DFT results

Within r²SCAN, monoclinic Ir11Gd2B4 (space group C2/m) is found to have a cell volume per atom of 13.9 Å³ per atom.

monoclinic Bi2Ba2O5 (space group C2/m) was studied in r²SCAN, where its cell volume per atom equals 20.9 Å³ per atom.

Within HSE, monoclinic ThCs2F6 (space group C2/m) is found to have a cell volume per atom of 21.9 Å³ per atom.

tetragonal InZn2Y2 (space group P4/mbm) was studied in r²SCAN, where its cell volume per atom equals 22.7 Å³ per atom.

Within r²SCANh, orthorhombic Al4BaS7 (space group Fmm2) is found to have a cell volume per atom of 22.7 Å³ per atom. Measurements on Al4BaS7 (Pmn21) find a volume of 22.61 Å³/atom (293 K, diffraction).

NaLiSiF6 (space group F-43m) was studied in GGA-PBE, where its cell volume per atom equals 11.7 Å³ per atom.

Within GGA-PBE, orthorhombic SnRuEr (space group Imm2) is found to have a cell volume per atom of 20.8 Å³ per atom.

rhombohedral ScBO3 (space group R32) was studied in r²SCAN, where its cell volume per atom equals 10.5 Å³ per atom. Experimentally, ScBO3 (R-3c) has a volume of 9.93 Å³/atom (diffraction).

hexagonal NiBa3S5 (space group P6_3/m) was studied in r²SCAN, where its cell volume per atom equals 25.3 Å³ per atom.

Within r²SCAN, Ta3AlC2 (space group P63/mmc) is found to have a cell volume per atom of 13.2 Å³ per atom. As measured, it has a volume of 13.32 Å³/atom (293 K, diffraction).

hexagonal PtPdCo6 (space group P6_3/mmc) was studied in r²SCAN, where its cell volume per atom equals 12.0 Å³ per atom.

rhombohedral CdYLiTe3 (space group R3m) was studied in r²SCAN+rVV10, where its cell volume per atom equals 30.6 Å³ per atom.

trigonal CuLi2N (space group P-3m1) was studied in HSE, where its cell volume per atom equals 10.7 Å³ per atom.

triclinic AlMgCuCl6 (space group P1) was studied in r²SCAN+rVV10, where its cell volume per atom equals 22.2 Å³ per atom.

Within r²SCAN, tetragonal FeCuBr4 (space group P-42c) is found to have a cell volume per atom of 29.2 Å³ per atom.

Within r²SCAN+rVV10, trigonal Li2SiH4Cl2 (space group P3) is found to have a cell volume per atom of 16.2 Å³ per atom.

Within r²SCAN+U, RbKMnBr5 (space group Pmmm) is found to have a cell volume per atom of 35.4 Å³ per atom.

tetragonal La2CaSi2 (space group P4/mbm) was studied in r²SCAN+rVV10, where its cell volume per atom equals 27.4 Å³ per atom.

monoclinic Ag3KSe2 (space group C2/m) was studied in r²SCAN+rVV10, where its cell volume per atom equals 23.2 Å³ per atom.

Within r²SCAN, VPtB (space group Cmcm) is found to have a cell volume per atom of 11.2 Å³ per atom.

Within r²SCAN, LuMnCo4 (space group F-43m) is found to have a cell volume per atom of 13.5 Å³ per atom.

Within r²SCAN, tetragonal AlGaZnTe4 (space group I-4) is found to have a cell volume per atom of 31.0 Å³ per atom.

Within r²SCAN, LiBO2 (space group P21) is found to have a cell volume per atom of 9.4 Å³ per atom. As measured, LiBO2 (P21/c) has a volume of 9.26 Å³/atom (diffraction).

cubic PtMgScLi (space group F-43m) was studied in r²SCAN, where its cell volume per atom equals 17.1 Å³ per atom.